Computed values

Formula, Space group, Method, Volume [Å³/atom], observed
CrMoRu, Imma, DFT-PBEsol, 13.6, -
indium sulphide (In₂S₃), Cm, rVV10, 23.6, In2S3 (R-3c): volume = 21.83 Å³/atom (diffraction)